First-principles data

At the DFT (r2SCAN) level, rhombohedral Ag3Al4 (11-20) [No. 166] (7.4 Å thick film) shows an E_vac − EF of 4.29 eV.

At the HSE06+D3 level, a sheet of Mo4S5Se2Te [Pm] (1 layer) (remark: doubtful) shows an ionization potential (IP) of 5.68 eV.

At the DFT (LDA) level, the (100) surface of LaBi3 [I4/mmm] (11.8 Å film) (remark: doubtful: it includes the strain energy of another functional's geometry) shows an E_surf of 0.75 J m⁻².

At the PET-MAD-S 1.6 (machine-learned potential) level, monoclinic Ca2RhGeSn [No. 12] shows a K0 of 57 GPa.

At the DFT (r2SCAN) level, rhombohedral BeZn3Se4 (11-20) [No. 160] (3.9 Å thick film) shows an ionization potential (IP) of 6.22 eV.

At the PET-MAD-S 1.6 (machine-learned potential) level, tetragonal ZrNbPd12Sb2 [No. 139] shows a transverse acoustic velocity vT in polycrystalline form of 2.140 km s⁻¹ and a Debye temperature from elastic constants of 283.6 K.

At the SOGGA level, a neutral magnesium monovacancy (V(Mg)) in tetragonal MgHgS2 [No. 122] (40 atoms per supercell) (remark: doubtful: the moment doesn't fit the electron count, so bands are partly filled on this k-mesh) shows a total spin magnetic moment of the cell of 1.244 Bohr magnetons and a max. atomic spin moment ms of 0.107 Bohr magnetons.

According to DFT (r2SCAN), monoclinic BeHg2Te3 [No. 8] has a theoretical largest spacing between adjacent energy levels near the Fermi level of 0.771 eV and a theoretical ε(lowest unoccupied) − ε(highest occupied) of 0.771 eV.

According to DFT-PBEsol, rhombohedral Hf6Nb6Sn3Si [No. 148] has a volume per atom of 19.1 Å³ per atom.

At the DFT-PBEsol level, trigonal TiHf4NbC6 [No. 156] shows a near-Fermi-level density of states (DOS, window half-width ≈ 0.4 eV) of 0.210 states/eV per atom.

At the r2SCAN+D3(BJ) level, a silicon-on-gallium substitution (Si(Ga)) (site 3 of 4) in monoclinic Ga4Al3N5P2 [No. 8] (1 out of 8) shows an energy of substitution of 0.23 eV.

According to DFT (r2SCAN), a neutral titanium monovacancy (v(Ti)) (15-fold site) in rhombohedral Ti6V7 [No. 166] (52-atom supercell, V-rich conditions) has a formation energy of 3.32 eV.

At the SCAN+rVV10 level, orthorhombic Y2Se2Te (010) [No. 71] (8.4 Å thick film) shows an ionization potential (IP) of 5.52 eV.

According to DFT (LDA), orthorhombic Sc6Zn5Sn [No. 65] has a theoretical band-gap energy of 0.00 eV.

At the DFT-PBEsol level, Ga8PAs6Sb [Pm] shows a theoretical ε(lowest unoccupied) − ε(highest occupied) of 0.055 eV.

According to DFT (LDA), trigonal YAgS2 [No. 156] (remark: doubtful: it includes the strain energy of another functional's geometry) has a formation energy from the elements of -1.42 eV atom⁻¹.

According to hybrid DFT (HSE06), tetragonal LaRh2P2 (100) [No. 129] (10.4 Å thick film) has a theoretical band-gap energy of 0.00 eV.

Experiment gives CaMn2Bi2 (trigonal CaAl2Si2-type, P-3m1) an ordered moment of 3.85 μB (for Mn, neutron diffraction). At the hybrid DFT (HSE06) level, monoclinic CaMn2Bi2 [No. 11] (remark: not the ground state) shows a near-Fermi-level density of states (DOS, window half-width ≈ 0.2 eV) of 0.277 states/eV per atom, a spin polarization around the Fermi energy of 47.40 % and a max. atomic spin moment ms of 4.244 Bohr magnetons.

According to hybrid DFT (HSE06), an oxygen-on-phosphorus substitution (O(P)) (site 2 of 3) in rhombohedral Al5P3AsSb [No. 160] (1 out of 12) (remark: doubtful) has a total spin magnetic moment of the cell of 0.500 Bohr magnetons and a max. atomic spin moment ms of 0.088 Bohr magnetons.

According to PET-OMat-S (machine-learned potential), a palladium-on-cadmium substitution (Pd(Cd)) in stannite Cu2CdSiTe4 (1 out of 4) has an energy of substitution of 0.59 eV.

At the DFT (r2SCAN) level, the (010) facet of orthorhombic Li2ZrO3 (lithium zirconium oxide) [No. 65] (9.5 Å thick film) shows an ionization potential (IP) of 6.23 eV.

According to hybrid DFT (HSE06), tetragonal Li2BrI (110) [No. 122] (10.7 Å thick film) has an average nearest-neighbor distance of 2.539 angstrom, a distance between the top and bottom atomic planes of the slab of 8.943 angstrom and a smallest interatomic separation of 2.415 angstrom.

At the HSE06+D3(BJ) level, a 2D sheet of monoclinic Hf5S7Se3 [No. 8] (layer count 2) (remark: doubtful) shows an average electron effective mass of 0.43 m0.

According to MACE-MPA-0 (machine-learned potential), tetragonal Ac4Cu4O4Se3S [No. 107] has a transverse acoustic velocity vT in polycrystalline form of 2.006 km s⁻¹ and a Debye temperature from elastic constants of 247.0 K.

At the DFT (r2SCAN) level, monoclinic RhAg2F8 (100) [No. 12] (14.5 Å thick film) shows a max. atomic spin moment ms of 0.974 Bohr magnetons.

According to DFT (r2SCAN), an indium-on-zinc substitution (In(Zn)) in rhombohedral Sr3CoZnO6 [No. 167] (1 out of 4) has a lattice parameter a of 9.522 angstrom, a length of lattice vector c of 10.88 angstrom, a mean distance between the dopant and its 6 nearest neighbours of 2.187 angstrom and a relative change in volume per atom of 1.087 %.

At the DFT (r2SCAN) level, tetragonal Ba3PbCa4Te8 [No. 139] shows a volume per atom of 37.6 Å³ per atom.

According to hybrid DFT (HSE06), a selenium-on-chlorine substitution (Se(Cl)) (4-fold site) in orthorhombic RbLiCl2 [No. 63] (1 out of 24) has a theoretical largest spacing between adjacent energy levels near the Fermi level of 3.166 eV, a theoretical ε(lowest unoccupied) − ε(highest occupied) of 1.746 eV, a total spin magnetic moment of the cell of 1 Bohr magnetons and a max. atomic spin moment ms of 0.615 Bohr magnetons.

At the r2SCAN+rVV10 level, the (100) surface of CaNiSb2 [P4/nmm] (6.5 Å film) shows an E_surf of 0.95 J m⁻².

At the DFT-PBEsol level, BaSbAs [P3m1] shows a volume per atom of 31.2 Å³ per atom.

According to hybrid DFT (HSE06), monoclinic RbTlCdSe2 (010) [No. 12] (8.8 Å thick film) has an ionization potential (IP) of 4.49 eV.

According to hybrid DFT (HSE06), a neutral nitrogen monovacancy (V(N)) (next to 6 Hf) in cubic MgHf3N4 [No. 221] (32-atom simulation cell, with respect to the elemental phases) (remark: doubtful: it includes the strain energy of another functional's geometry) has a formation energy of 3.71 eV.